First-principles data

[PET-OMat-S (machine-learned potential)] Na2MoF6 (space group P-31m, trigonal): shear modulus (Hill average) = 21.80 GPa, Young's modulus (Hill average) = 56.01 GPa, elastic constant C11 = 65.79 GPa, elastic constant C12 = 24.62 GPa, elastic constant C13 = 35.63 GPa, elastic constant C33 = 68.87 GPa
[r2SCAN+D3(BJ)] cyclohexasulfur (S), ε_biax = +1.5% in the (0001) plane: volume = 23.6 Å³/atom; vs measured: unstrained S (R-3): volume 23.56 Å³/atom (183 K, diffraction)
[DFT (PBEsol)] La2YBiSb (space group Pmc2_1, orthorhombic): density of states within about 0.2 eV of the Fermi level = 1.101 states/eV per atom
[MACE-MPA-0 (machine-learned potential)] Cd7ZnSeTe7 (space group R3m): bulk modulus = 35 GPa
[SevenNet-0 (machine-learned potential)] BiOF (space group R-3m, rhombohedral): shear modulus (Hill average) = 26.00 GPa, Young's modulus (Hill average) = 67.37 GPa, elastic constant C11 = 121.2 GPa, elastic constant C12 = 48.08 GPa, elastic constant C13 = 32.32 GPa, elastic constant C33 = 61.22 GPa
[DFT (r2SCAN)] SrLaCu2In12 (space group I4/mmm): density = 7.056 g/cm³, mean distance to the nearest neighbour = 2.884 Å, lattice constant a = 6.770 Å, lattice constant c = 17.78 Å, mean distance from the In site to its 5 nearest neighbours = 2.862 Å
[HSE06+BSE] AlSCl (space group R3m, rhombohedral), ε_[11-20] = +1.6%, uniaxial: binding energy of the lowest direct exciton = 0.533 eV, energy of the lowest bright exciton = 4.473 eV, onset of strong absorption (10 per μm) = 4.402 eV, reflectance at 589 nm = 12.65 %, refractive index at 589 nm = 2.104
[SevenNet-0 (machine-learned potential)] Hf2Co3Zn (space group P-3m1): elastic constant C44 = 14.94 GPa, Poisson's ratio (Hill average) = 0.431, longitudinal speed of sound in a polycrystal = 4.085 km/s, transverse speed of sound in a polycrystal = 1.419 km/s, elastic Debye temperature = 197.8 K
[r2SCAN+D3(BJ)] Sb4Te3 (space group R-3m), -1.5% biaxial strain in the (0001) plane: lattice constant a = 4.235 Å, lattice constant c = 85.72 Å, density = 6.508 g/cm³, mean distance to the nearest neighbour = 2.984 Å, shortest distance from Te to its first shell of neighbours = 2.982 Å, longest distance from Te to its first shell of neighbours = 3.156 Å; vs measured: unstrained Sb4Te3 (R-3m): a = 4.275, c = 83.564 Å (293 K, diffraction)
[TM] Cd2SiO4 (space group I4/mmm, tetragonal): volume = 10.5 Å³/atom
[DFT (PBEsol)] Cu2SiS2Te (space group Imm2): mean electron effective mass = 0.27 m_e
[MGGAC] Sn4S5Te3 (space group P3m1, trigonal): density of states within about 0.4 eV of the Fermi level = 0.169 states/eV per atom
[DFT (PBEsol)] Al2Au2Sn (space group P3m1, trigonal), lattice fixed to that of Ga2Au2Sn: density of states within about 0.2 eV of the Fermi level = 0.407 states/eV per atom
[PET-MAD-S 1.6 (machine-learned potential)] PdSiSe (space group Pca21) (remark: without LO-TO splitting): highest zone-center phonon frequency = 364 cm-1
[rMS-RPBEl] Mn4SnSe8 (space group R-3m, rhombohedral), moments aligned ferromagnetically: calculated band gap = 0.00 eV
[hybrid DFT (HSE06)] AgCu2Sb4 (space group R-3m) (remark: doubtful: it relaxed to a cell whose proportions differ from the given one's by over 8%): calculated band gap = 0.00 eV
[SevenNet-l3i5 (machine-learned potential)] CuAg5 (space group Cmmm), +3% biaxial strain in the (001) plane: volume = 17.3 Å³/atom
[AM05] CrNbCN (space group P4/mmm, tetragonal): net magnetic moment = 0.00 μB/atom
[TM] MgFeSn (space group P4/nmm, tetragonal), up-down-up-down spin configuration: largest spin moment on one atom = 2.334 μB, energy relative to the parallel start = 164.1 meV per Fe atom
[mBJ] CO (space group Pnma, orthorhombic), at 0.5 GPa: mean electron effective mass = 1.74 m_e
[HSEsol+SOC] Ta2Cr (space group I4/mmm, tetragonal) (remark: without LO-TO splitting): highest zone-center phonon frequency = 266 cm-1
[r2SCAN+D3(BJ)] PbP (space group R-3m, rhombohedral): density of states within about 0.2 eV of the Fermi level = 0.227 states/eV per atom, mean Fermi velocity = 7.185 10⁵ m/s
[DFT (PBEsol)] Cs2IrF6 (space group Fm-3m, cubic): volume = 20.1 Å³/atom; vs measured: Cs2IrF6 (P-3m1): volume 18.78 Å³/atom (296 K, diffraction)
[AM05] Mn4CoPtNi4 (space group P4/m, tetragonal) (remark: not the ground state): net magnetic moment = 1.56 μB/atom